First-principles data

compound; symmetry; case; theory; remark; result; lab value
ordered Sn1.5Ge0.5C; Cm; -; PET-OMat-S (machine-learned potential); -; B0 79 GPa; -
Hf2VO6; P-3m1; -; r²SCAN; doubtful: it includes the strain energy of another functional's geometry; enthalpy of formation -3.30 eV per atom; -
HfZrSi2O8; Immm; -; RPBE; -; directionally averaged hole effective mass (harmonic mean) 1.779 m₀; -
Be3Zn3S4Se2; Cm; -0.5% uniaxial strain along [001]; GLLB-SC; -; electron effective mass m* 0.24 m₀; -
BaPbHf2O6; P4/mmm; at 7.5 GPa; PBEsol; doubtful; directionally averaged hole effective mass (harmonic mean) 1.567 m₀; -
pyrite-type ruthenium diselenide; -; -; AM05; -; wavenumber of the lowest-lying optical phonon at the Brillouin zone centre (negative if imaginary) 134.8 cm-1; -
NbMoO5; Amm2; -1.2% biaxial strain in the (001) plane; PET-OMat-S (machine-learned potential); -; "energy difference ΔE with respect to the unstrained lattice 4.712 meV atom⁻¹; average in-plane stress (tensile positive) -4.526 GPa"; -
ordered Ge0.5Sn0.5Se2; Imma; -; PBE; -; V/N 26.0 A^3/atom; -
In3Al4P3As4; R3m; at 1.5 GPa; PBEsol; -; calculated energy band gap 0.83 eV; -
Mo3ReS8; Pmm2; +2% biaxial strain in the (010) plane, other dimensions held; PBE+D3(BJ); -; "D(E) averaged from about 0.4 eV below to about 0.4 eV above EF 0.265 states/eV per atom; energy difference ΔE with respect to the unstrained lattice 9.198 meV atom⁻¹; average in-plane stress (tensile positive) 4.119 GPa"; -
SnGeSiO6; Cc; -; SevenNet-0 (machine-learned potential); without LO-TO splitting; highest optical phonon frequency at Γ 1042 cm-1; -
FeMn2CSi; P4/mmm; -; PET-OMat-S (machine-learned potential); -; wavenumber of the lowest-lying optical phonon at the Brillouin zone centre (negative if imaginary) -85.38 cm-1; -
Sn4S2SeTe; Pm; +0.5% biaxial strain in the (100) plane; rev-vdW-DF2; -; "directionally averaged hole effective mass (harmonic mean) 0.769 m₀; energy difference ΔE with respect to the unstrained lattice 0.175 meV atom⁻¹; average in-plane stress (tensile positive) 0.226 GPa"; -
Y2GaSn2As; Amm2; -0.8% uniaxial strain along [100]; PBE; -; "a-axis lattice constant 6.118 Å; unit cell dimension b 4.424 Å; lattice parameter c 10.70 Å; density 6.423 g/cm3; ⟨dNN⟩ 2.973 Å; minimum first-shell distance around Y 2.932 Å"; -
In2B3N3P2; Cm; -; r²SCAN; -; V/N 11.8 A^3/atom; -
PbSi3CGe3; Pmm2; -; LDA; doubtful; D(E) averaged from about 0.2 eV below to about 0.2 eV above EF 0.025 states/eV per atom; -
CoNiSi4; C2/m; -1.2% uniaxial strain along [100]; PBEsol; -; V/N 12.6 A^3/atom; -
β-NaFeO2-type magnesium silicon nitride; -; +2.4% uniaxial strain along [010], other dimensions held; PBEsol; -; wavenumber of the lowest-lying optical phonon at the Brillouin zone centre (negative if imaginary) 213.7 cm-1; -
orthorhombic platinum monosilicide; Pnma; -4.5% biaxial strain in the (001) plane; PET-OMat-S (machine-learned potential); -; V/N 14.7 A^3/atom; unstrained PtSi (Pnma): volume 14.79 Å³/atom (diffraction)
KTi2TaO6; P4mm; at 15 GPa; AM05; not the ground state; "D(E) averaged from about 0.2 eV below to about 0.2 eV above EF 0.271 states/eV per atom; spin polarisation near the Fermi level 74.49 %; maximum atom-resolved spin moment 1.189 Bohr magnetons"; -
Cu6S2HCl; C2; -; PBEsol; -; d_avg (Cu site to first-shell neighbours) 2.074 Å; -
α-quartz SiO2; P3221; -; optB88-vdW; doubtful: it includes the strain energy of another functional's geometry; energy difference ΔE with respect to the I4/mmm phase -49.99 meV atom⁻¹; -
fcc platinum; -; -; PBE; -; V/N 15.6 A^3/atom; volume 15.08 Å³/atom (diffraction)
simple cubic Ge; Pm-3m; -; LDA; -; V/N 18.5 A^3/atom; Ge (Fd-3m): volume 22.64 Å³/atom (298 K, diffraction)